Ca3AuAl3Si2 [P-62m]
functional: r2SCAN
average atomic basin volume of calcium from Bader analysis: 13.4 Å3
average atomic basin volume of gold from Bader analysis: 36.8 Å3
average atomic basin volume of aluminum from Bader analysis: 12.7 Å3
average atomic basin volume of silicon from Bader analysis: 33.8 Å3

Cs3HF2 [I4/mmm]
functional: r2SCAN+rVV10
valence-band hole effective mass within the ab plane: 0.63 m_e

Zr7As2P2 [Imm2]
functional: r2SCAN
dNN(Zr–P): 2.63 Å
dNN(Zr–As): 2.74 Å

Na6Ca3P4S16 [R3m]
functional: HSE06
computed Eg (direct): 3.45 eV
computed band gap with SOC: 3.44 eV

LaMgZn2Al [I-4m2]
functional: r2SCAN
mean imaginary dielectric constant ε₂ due to interband transitions at wavelengths of 800 to 2500 nm: 33

Tl2SrNpBr8 [P2/m]
functional: HSE06
computed Eg (direct): 2.05 eV

dirubidium trisulfide [Cmc2_1]
functional: r2SCAN+rVV10
V/N: 29 A^3/atom
lab value: volume = 30.28 Å³/atom (diffraction)

ScAuAl [P-62c]
functional: r2SCAN
ρλ along the worst axis: 44.0 ×10⁻¹⁶ Ω m²

OsSe2Br12 [C2/m]
functional: r2SCAN+rVV10
Os 5d electron count per atom (filled states): 6.3
occupied Os 5d band center relative to the valence band maximum: -3.24 eV
Se 4p electron count per atom (filled states): 3.2
Br 4p electron count per atom (filled states): 5.2
occupied Br 4p band center relative to the valence band maximum: -2.74 eV

NbPdGa [P6_3/mmc]
functional: r2SCAN
unscreened intraband plasma energy: 5.17 eV
minimum unscreened plasma energy over polarizations: 3.52 eV
position of the lowest plasmon resonance: 16.72 eV
localized surface plasmon resonance quality factor −ε1/ε2 at 633 nm: 0.02
solar absorptance of an opaque sample: 39 %
visible light transmittance of a 10 nm film: 22 %

Sr2La2O5 [Cmce]
functional: r2SCAN
electron mass parallel to the c-axis: 0.84 m_e
me* along b: 1.2 m_e
electron effective mass along [100]: 5.2 m_e

C10H12N6O2 [P21/c]
functional: r2SCAN+rVV10
C11: 23.2 GPa
C12: 6.9 GPa
C13: 7.2 GPa
C22: 32.3 GPa
C23: 24.3 GPa
C33: 25.6 GPa

PdPtZnAl [F-43m]
functional: r2SCAN
ε2^inter(0.5 eV): 41
ε2^inter(0.75 eV): 12
ε2^inter(1 eV): 4.5
ε2^inter(1.25 eV): 2.6
ε2^inter(1.5 eV): 2.4
ε2^inter(2 eV): 4.4

La2OSe2 [Ibam]
functional: r2SCAN
energy separation between the two highest valence bands: 0.01 eV

Mg2FeI6 [C2/m]
functional: r2SCAN+U+rVV10
magnetic moment per atom: 0.0 μ_B/atom

LaCo2As2 [P4/nmm]
functional: r2SCAN
logarithmic volume derivative of the magnetic moment: 2.55
incompressibility K: 127 GPa